Simulation summary

formula, space group, system, theory, remark, result, experiment
monoclinic ZrO2, P21/c, substitutional N impurity at the O site paired with a substitutional Ta impurity at the Zr site, r2SCAN, -, transition level ε(5+/3+) measured from the VBM 0.41 eV; transition level ε(3+/0) measured from the VBM 0.82 eV; transition level ε(0/-) measured from the VBM 4.19 eV, -
C11b FeAl2, -, "(001) face, top layer Al, then Fe", r2SCAN, -, directionally averaged tensile surface stress 3.0 N/m, -
Ca1 P1 Pd3, Aea2, "(100) face, top layer a half-occupied layer of Ca, then Pd", r2SCAN, -, directionally averaged tensile surface stress 0.8 N/m, -
Cd2ZnO3, Imm2, "Cd on Zn's site, in the growth that favours it most", r²SCAN with HSE06 band edges, -, defect formation energy at mid-gap 0.34 eV, -
Y11Ni4In9, Cmmm, "(010) surface, ending in 2 In over 2 Y", r2SCAN, -, work function φ 4.14 eV, -
In1 Ni4 Zr1, F-43m, "(110) face, top layer a half-occupied layer of Ni, then ZrNi2In", r2SCAN, -, E_surf 1.93 J/m^2, -
Y3ZnN, Pm-3m, "(100) surface, ending in YZn over Y2N", r2SCAN, -, work function φ 2.52 eV, -
ordered Hg0.4Cd0.6Se0.2S0.8, I-4m2, "(001) face, top layer a half-occupied layer of Hg, then S, from the bulk band edges", HSE06, -, E_vac − E_VBM 5.94 eV, -
Ag3 Bi1 Te3, R-3, "(10-10) face, top layer Ag3 Bi1 Te3, then Ag3 Bi1 Te3, from the bulk band edges", r²SCAN+rVV10, -, E_vac − E_VBM 5.14 eV, -
Ag1 La1 O1 Te1, P4/nmm, "substitutional Sm impurity at the La site, at the defect's most favorable μ limit", r²SCAN with HSE06 band edges, further charges may be stable, defect formation energy at mid-gap 0.15 eV, -
hexagonal La2O3, P-3m1, Ge on La's site next to N on O's site, r2SCAN, -, "binding energy of the complex (Ge(La)^+ + N(O)^- ⇌ (Ge(La)-N(O))^0, isolated defects minus complex) 1.04 eV", -
Ir1 Si1 Ta1, Pnma, "(001) face, top layer Ta, then Si", r2SCAN, -, outward shift δz of outer Ta atoms with respect to mid-slab -0.18 Å, -
h-BN, -, interstitial H paired with interstitial H, PBE0, -, transition level ε(0/2-) measured from the VBM 5.26 eV, -
CaZn2P2, P-3m1, "(0001) surface, ending in Zn over P, from the bulk band edges", r2SCAN, -, E_vac − E_VBM 4.56 eV, "CaZn2P2 (P-3m1): ionisation energy 5 eV (powder, photoelectron yield spectroscopy)"
ordered Ga0.875Al0.125Sb, F-43m, "Sb vacancy, 16e site (0.37, 0.37, 0.37)", HSE06, further charges may be stable, transition level ε(+/-) measured from the VBM 0.50 eV; transition level ε(+/-) measured down from the CBM 0.42 eV; transition level ε(-/3-) measured from the VBM 0.55 eV; transition level ε(-/3-) measured down from the CBM 0.38 eV, -
As1 Cu1 Mg1, P4/nmm, "substitutional Se impurity at the As site, at the defect's most favorable μ limit", r²SCAN with HSE06 band edges, further charges may be stable, defect formation energy at mid-gap 1.42 eV, -